* MgIrRuCoC (Pmmm), 1 + 1 superlattice: r2SCAN formation enthalpy -0.03 eV atom⁻¹
* rhombohedral TiTaRuCo3 (R3m, no. 160): HSE06 formation enthalpy 0.19 eV atom⁻¹
* CrB-type NiB: PBEsol formation enthalpy -0.30 eV atom⁻¹; vs measured: formation enthalpy = -46 kJ/mol (quoted from thermochemical reference data)
* ZrTl6 (Fm-3m): r2SCAN-L (remark: doubtful: it includes the strain energy of another functional's geometry) formation enthalpy 0.13 eV atom⁻¹
* TiCuAu (P6/mmm), 1 + 1 superlattice: HSE06 (remark: doubtful: it includes the strain energy of another functional's geometry) formation enthalpy -0.12 eV atom⁻¹
* KFeO3 (Pm-3m): OFR2 (remark: doubtful: it includes the strain energy of another functional's geometry) formation enthalpy -1.25 eV atom⁻¹
* tetragonal GeSe2 (I-42d, no. 122): MACE-MPA-0+D3(BJ) (machine-learned potential) formation enthalpy -0.27 eV atom⁻¹; vs measured: GeSe2 (phase not stated): formation enthalpy = -93.2 kJ/mol, or -0.32198 eV/atom (298.15 K)
* orthorhombic ScAlTe3 (Imm2, no. 44), SL with (m, n) = (1, 1): PBEsol formation enthalpy -0.57 eV atom⁻¹
* cubic MnRhCoGa (F-43m, no. 216): r2SCAN formation enthalpy -0.45 eV atom⁻¹
* tetragonal La2FeRuAl6 (P4/mmm, no. 123), SL with (m, n) = (2, 2): PBEsol formation enthalpy -0.45 eV atom⁻¹
* Ta4ReWCr2 (Pmm2): TM (remark: doubtful: it includes the strain energy of another functional's geometry) formation enthalpy -0.13 eV atom⁻¹
* rhombohedral NaRhSe2 (R-3m, no. 166): BEEF-vdW formation enthalpy -0.68 eV atom⁻¹